Benchmark for KMoP2O7 (P21/c)

### Volume
| source | value | notes |
|---|---|---|
| r2SCAN+U | 14.14 Å³/atom | calculated |
| expt. | 13.86 Å³/atom | diffraction |